Calculations on KSbS2 (space group No. 15) with r²SCAN+rVV10 yield a calculated direct gap Eg,dir with spin-orbit coupling included of 1.66 eV. In experiments on it, the band gap is 1.67 eV (polycrystal, 300 K, database entry flagged as not calculated).
With r2SCAN, we obtain for LaBiO4 (space group No. 14) a calculated direct gap Eg,dir with spin-orbit coupling included of 1.37 eV.
Calculations on Ti2Sn3O10 (space group No. 35) with r2SCAN yield a calculated direct gap Eg,dir with spin-orbit coupling included of 2.34 eV.
With r2SCAN, we obtain for AgBiIn4S8 (space group No. 160) a calculated direct gap Eg,dir with spin-orbit coupling included of 0.66 eV.
With r2SCAN, we obtain for MgGa2SnN4 (space group No. 121) a calculated direct gap Eg,dir with spin-orbit coupling included of 1.65 eV.
With r²SCAN+rVV10, we obtain for La4N2Te2S (space group No. 12) a calculated direct gap Eg,dir with spin-orbit coupling included of 0.74 eV.
Calculations on Zn4B6O12Te (space group No. 217) with r2SCAN yield a calculated direct gap Eg,dir with spin-orbit coupling included of 5.00 eV.
Calculations on ordered MgTe0.5Se0.5 (space group No. 160) with r²SCAN+rVV10 yield a calculated direct gap Eg,dir with spin-orbit coupling included of 2.09 eV.